DFT results

Crystal & Symmetry & System & lab value & Functional & Average volume per atom [Å^3/atom] \\
\hline
B1 KBr & - & - & volume 35.94 Å³/atom (diffraction) & PBEsol & 34.8 \\
Sr$_2$ZnTeO$_6$ & C2/m & - & - & PBEsol & 12.5 \\
HfW$_3$Mo$_2$N$_6$ & C2/m & - & - & PBE & 10.4 \\
YSc$_2$N$_3$ & P2/m & - & - & PET-OMAD-S (machine-learned potential) & 12.2 \\
PtAgCu$_2$ & P2/m & +2% biaxial strain in the (001) plane & - & PBEsol & 14.2 \\
ordered Hg$_{0.5}$Cd$_{0.5}$Se$_{0.25}$S$_{0.25}$Te$_{0.5}$ & Pmm2 & +1% biaxial strain in the (001) plane & - & LDA & 29.7 \\
WMoSSe3 & P3m1 & +2% uniaxial strain along [11-20] & - & PBE+D3(BJ) & 19.4 \\
OsFeSb$_3$As & Pm & -1.5% uniaxial strain along [010] & - & PBE & 20.1 \\